| compound | space group | system | method | remark | result | experiment |
|---|---|---|---|---|---|---|
| ordered Sn0.5Ge0.5Se2 | P2/m | two-dimensional structure, 2 ML | rev-vdW-DF2 | doubtful | DOS near EF (about ±0.2 eV) 0.121 states/eV per atom | - |
| rock salt titanium monocarbide | - | - | DFT-PBEsol | - | average volume per atom 9.9 Å3/atom | volume = 10.13 Å³/atom (diffraction) |
| TiTa3Al2C2 | P3m1 | neutral Ti vacancy (V_{Ti}), 32-atom supercell | DFT-r2SCAN | - | DOS near EF (about ±0.4 eV) 0.302 states/eV per atom | - |
| LiTi2S4 | Fd-3m | - | DFT-PBEsol | doubtful | DOS near EF (about ±0.4 eV) 0.483 states/eV per atom | - |
| BaSr3F4I4 | - | sheet | DFT-r2SCAN | doubtful: the cell and its end members may not have kept one structure | mixing enthalpy ΔH_mix with respect to SrFI and BaFI in the same 2D structure 9.328 meV atom⁻¹ | - |
| CdZnSSe | R3m | (11-20) facet, film thickness 6.0 Å | DFT-PBEsol | - | nearest-neighbor distance averaged over all atoms 2.372 angstrom; vertical distance between the film's topmost and bottommost nuclei 4.647 angstrom; minimum interatomic distance 2.273 angstrom | - |
| HfTiGe2Te8 | Cm | neutral Te vacancy (V_{Te}) (site 1 of 8), supercell size: 36 atoms, reference: pure elements | SevenNet-0 (machine-learned potential) | doubtful: it includes the strain energy of another functional's geometry | energy of formation 1.24 eV | - |
| GaSe | P-6m2 | sheet, 4 layers | DFT (LDA) | - | VBM depth below vacuum 5.37 eV | GaSe (P-6m2): ionisation energy = 5.4 eV (ultraviolet photoemission in ultrahigh vacuum) |
| SrCu2Ga | R-3m | (11-20) facet, film thickness 4.2 Å | revPBE+D3(BJ) | - | work function φ 3.11 eV | - |
| IrSbTe | Pca21 | (100) surface, 6.4 Å film | revPBE | - | VBM depth below vacuum 4.81 eV | - |
| HfTaSe4 | P-3m1 | S substitutional on Se (S_{Se}) (next to 3 Hf), 1 of 16 replaced | optB88-vdW | - | DOS near EF (about ±0.4 eV) 0.348 states/eV per atom | - |
| GaAl4P3As2 | Cm | neutral As vacancy (V_{As}) (next to 1 Al and 3 Ga), 30-atom supercell | DFT-PBEsol | - | avg. 1NN radial relaxation around the defect (+ outward, − inward) -0.296 angstrom; maximum host-atom displacement 0.368 angstrom | - |
| CaMnSi | P4/nmm | (100) facet, film thickness 9.8 Å | PBE+D2 | - | magnetic moment 0.76 Bohr magnetons per atom | - |
| MgPbO2 | P4mm | two-dimensional structure, 2 ML | rev-vdW-DF2 | doubtful | VBM depth below vacuum 4.35 eV | - |
| δ-AuSn | - | Sb substitutional on Sn (Sb_{Sn}), 1 of 16 replaced | DFT-PBE | - | energy of substitution 0.23 eV | - |
| B-Ta2O5 | C2/c | - | DFT-r2SCAN | doubtful: it includes the strain energy of another functional's geometry | E_f -3.09 eV per atom | Ta2O5 (phase not stated): formation enthalpy = -2027 kJ/mol |
| Mn4CoNiCu2Sb4 | I-42m | - | DFT-PBEsol | - | magnetic moment 1.40 Bohr magnetons per atom | - |
| GST-225 (Ge2Sb2Te5) | Cm | (010) facet, film thickness 12.0 Å | DFT-r2SCAN | - | EA 4.02 eV | - |
| Cd3ZnS4 | P-42m | neutral S vacancy, under -0.5% of biaxial strain in the (001) plane, 32-atom cell | DFT-PBEsol | - | avg. 1NN radial relaxation around the defect (+ outward, − inward) -0.260 angstrom; maximum host-atom displacement 0.569 angstrom | - |
| Cu2MnSn | Cmcm | (001) surface, 4.3 Å film | DFT-PBEsol | - | magnetic moment 1.00 Bohr magnetons per atom | - |
| MnP-type PdGe | Pnma | (010) surface, 5.4 Å film | DFT-PBEsol | - | work function φ 4.50 eV | - |
| CaMn2O4 | Fddd | Co substitutional on Mn (Co_{Mn}), 1 of 8 replaced | DFT-PBE | - | length of lattice vector a 6.850 angstrom; lattice parameter b 9.071 angstrom; lattice parameter c 10.92 angstrom; average distance from the dopant site to its 4 nearest neighbors 1.903 angstrom; relative change in volume per atom -0.250 % | - |
| PdAsSe | - | (110) surface slab, ~9 Å thick | DFT-PBEsol | - | DOS near EF (about ±0.2 eV) 0.437 states/eV per atom | - |
| Hf4C3N | Pm-3m | - | WC | doubtful | DOS near EF (about ±0.4 eV) 0.179 states/eV per atom | - |